Calculated properties

Calculations on CrRu3 intermetallic (Pmmn) with HISS yield a calculated electronic band gap of 0.00 eV. Calculations on AgCNO (P2_1/m) (under an applied pressure of 3 GPa) with rev-vdW-DF2 yield a calculated electronic band gap of 3.09 eV. With DFT-LDA, we obtain for C3HfSiTi3 (R3m) (-0.5% strain applied along the [0001] axis) a calculated electronic band gap of 0.00 eV. With vdW-DF2, we obtain for calcium iron iridium germanide (CaFeIrGe2) (I-4m2) a calculated electronic band gap of 0.00 eV. Calculations on Ni2Cu3 intermetallic (Immm) (+2% biaxial strain parallel to (100)) with r²SCAN yield a calculated electronic band gap of 0.00 eV. Calculations on molybdenum niobium tungsten selenide (MoNb2WSe8) (Pmm2) with PBEsol+SOC yield a calculated electronic band gap of 0.00 eV. With TASK, we obtain for C8H8OS2 (P-1) (remark: doubtful: the cell may not be fully relaxed) a calculated electronic band gap of 2.45 eV. With HSE, we obtain for Sc6MgZnO2 (Fm-3m) (+1.6% biaxial strain in the (110) plane, other dimensions held) a calculated electronic band gap of 0.00 eV. Calculations on Ta2Au intermetallic (C2/m) (fixed V2Au cell) with HISS yield a calculated electronic band gap of 0.00 eV. With HSE, we obtain for YbPd2Pt intermetallic (P4/mmm) a calculated electronic band gap of 0.00 eV. Calculations on sodium lutetium chloride (Na3LuCl6) (R-3) with r²SCAN yield a calculated electronic band gap of 6.22 eV. With DFT-LDA, we obtain for W3Pt (Pm-3n) a calculated electronic band gap of 0.00 eV. Calculations on mercury zinc telluride (Hg3Zn4Te7) (R3m) (-1.5% biaxial strain parallel to (0001)) with r²SCAN yield a calculated electronic band gap of 0.30 eV. With HSE06+D3(BJ), we obtain for S2Se4TaTi2 (Cm) a calculated electronic band gap of 0.00 eV. With DFT-LDA, we obtain for chalcopyrite As2MgSi (-4.5% biaxial strain in (100), no Poisson relaxation) a calculated electronic band gap of 0.94 eV. As measured, unstrained As2MgSi (I-42d) has a band gap of 1.83 eV. Calculations on lithium strontium silver phosphide (LiSr2AgP2) (Pmmn) with r²SCAN yield a calculated electronic band gap of 1.07 eV.